Calculated properties

Rb2CrTlF6 (space group No. 225) by DFT (PBEsol) → volume 18.1 Å³/atom
ordered Hf0.25Zr0.25Ti0.5Si2 (space group No. 8) by r2SCAN meta-GGA → density of states within about 0.4 eV of the Fermi level 0.250 states/eV per atom
Rb2SbNbO6 (space group No. 225) by DFT (PBEsol) → mean electron effective mass 0.34 m_e
Al7P4As2Sb (space group Cm) by DFT (PBEsol) → volume 22.2 Å³/atom
BiPF10 (space group No. 2), +3% biaxial strain parallel to (010) by PBE+D3(BJ) → volume 15.8 Å³/atom
Ga2AlAs2Sb (space group No. 8) by PET-OMAD-S+D3(BJ) (machine-learned potential) → bulk modulus 64 GPa
carbon (C) (space group No. 227), +3% biaxial strain parallel to (001) by AIREBO (force field) (remark: without LO-TO splitting) → highest zone-center phonon frequency 1561 cm-1; vs lab value: unstrained C (diamond, Fd-3m): highest zone-centre phonon 1332 cm⁻¹ (single crystal, Raman)
ordered PbS0.5Se0.5, free-standing 2D crystal by DFT (PBE) → lattice constant a 4.329 Å, lattice constant b 4.374 Å, mean distance to the nearest neighbour 2.761 Å, height between the outermost atoms 2.812 Å, shortest distance from S to its first shell of neighbours 2.703 Å, longest distance from S to its first shell of neighbours 3.251 Å
orthorhombic lead chloride by DFT (PBE) (remark: doubtful) → mean electron effective mass 0.91 m_e
ordered PbHf0.5Ti0.5O3 (space group No. 160) by DFT (PBEsol) → hole mass (harmonic mean over directions) 0.594 m_e, shear modulus (Hill average) 44.54 GPa, Young's modulus (Hill average) 121.1 GPa, elastic constant C11 256.4 GPa, elastic constant C12 116.3 GPa
Li2TaVS6 (space group No. 146) by PET-OMAD-S (machine-learned potential) → volume 17.6 Å³/atom
ordered Cd0.5Zn0.5Se0.5Te0.5 (space group No. 25), -0.8% biaxial strain parallel to (100) by DFT (PBE) → energy relative to the unstrained cell 1.125 meV/atom, mean in-plane stress, positive in tension -0.643 GPa
Rb2NaBiF6 (space group No. 123) by PET-MAD-S 1.6 (machine-learned potential) → shear modulus (Hill average) 18.90 GPa, Young's modulus (Hill average) 48.61 GPa, elastic constant C11 121.0 GPa, elastic constant C12 16.17 GPa, elastic constant C13 12.60 GPa, elastic constant C33 48.05 GPa
VSTe, sheet by DFT (PBEsol) → mean distance to the nearest neighbour 2.449 Å
ordered In0.25Ga0.5Al0.25Se (space group No. 156), -2% biaxial strain parallel to (0001) by DFT-LDA → hole mass (harmonic mean over directions) 0.396 m_e
LiGaGe-type lithium zinc antimonide, at 6 GPa by r2SCAN meta-GGA → lattice constant a 4.294 Å, lattice constant c 6.915 Å, density 5.838 g/cm³, mean distance to the nearest neighbour 2.647 Å, shortest distance from Sb to its first shell of neighbours 2.607 Å, longest distance from Sb to its first shell of neighbours 3.148 Å; vs lab value: LiZnSb (GaGeLi type, P63mc) at ambient pressure: density 5.222 g/cm³; LiZnSb (P63mc) at ambient pressure: a = 4.42 Å
Nb3Ta3PtAl (space group No. 146), +1.5% biaxial strain parallel to (0001) by PET-OMAD-S (machine-learned potential) → energy relative to the unstrained cell 5.575 meV/atom, mean in-plane stress, positive in tension 3.523 GPa
WSSe, free-standing 2D crystal, under an in-plane biaxial strain of +1.6% by Stillinger-Weber (force field) (remark: without LO-TO splitting) → highest zone-center phonon frequency 483 cm-1
Ti3Nb2C2N3 (space group Imm2), -1.5% biaxial strain in the (001) plane by r2SCAN meta-GGA → density of states within about 0.2 eV of the Fermi level 0.393 states/eV per atom, energy relative to the unstrained cell 8.881 meV/atom, mean in-plane stress, positive in tension -9.095 GPa
ordered Mg0.625Cd0.375S (space group No. 81), [100] axis strained uniaxially by +0.5% by WC → volume 23.8 Å³/atom
HfTaC2 (space group No. 166) by DFT (PBEsol) → lattice constant a 3.196 Å, lattice constant c 31.32 Å, density 13.79 g/cm³, mean distance to the nearest neighbour 2.250 Å; vs lab value: Ta0.5Hf0.5C (alloy, rock salt, Fm-3m): density 13.6 g/cm³ (X-ray diffraction)
CuGeSSe (space group Pmn21) by rev-vdW-DF2 → volume 21.3 Å³/atom
WC-type molybdenum phosphide, -1.6% biaxial strain parallel to (0001) by DFT (PBE) (remark: without LO-TO splitting) → highest zone-center phonon frequency 408 cm-1; vs lab value: unstrained MoP (P-6m2): highest zone-centre phonon 409 cm⁻¹ (single crystal, Raman at room temperature)
Sr2ZrTiO6 (space group Pmm2), at 2 GPa by r2SCAN meta-GGA → longest distance from Sr to its first shell of neighbours 3.121 Å, change in volume -1.296 %
InAgTe2 (space group No. 113), +4.5% biaxial strain parallel to (100) by DFT (PBE) (remark: doubtful) → density of states within about 0.2 eV of the Fermi level 0.323 states/eV per atom
Li4Au2AlPb (space group R3m) by DFT (PBE) → density of states within about 0.2 eV of the Fermi level 0.290 states/eV per atom
ordered Ga0.75Al0.25P0.125As0.875 (space group No. 156) by MACE-MPA-0 (machine-learned potential) → elastic constant C44 27.72 GPa, Poisson's ratio (Hill average) 0.298, Vickers hardness (empirical estimate) 5.097 GPa, longitudinal speed of sound in a polycrystal 5.060 km/s, transverse speed of sound in a polycrystal 2.715 km/s, elastic Debye temperature 316.1 K
In2AlP2As (space group No. 44) by DFT (PBE) → calculated band gap 1.19 eV
mercury thiogallate (HgGa2S4) (space group No. 5) by DFT (PBEsol) → volume 22.2 Å³/atom; vs lab value: HgGa2S4 (I-4): volume 22.21 Å³/atom (diffraction)
A-type yttrium oxide (space group No. 164) by PBE0 → calculated smallest direct gap 6.930 eV; vs lab value: Y2O3 (bixbyite, Ia-3): band gap 5.5 eV
ordered W0.25Mo0.75 (space group No. 10), [100] axis strained uniaxially by +3% by DFT (PBEsol) → longest distance from Mo to its first shell of neighbours 2.794 Å, mean transverse strain -0.899 %
CdZn2S3 (space group No. 119), +2% biaxial strain parallel to (001) by Stillinger-Weber (force field) → volume 21.7 Å³/atom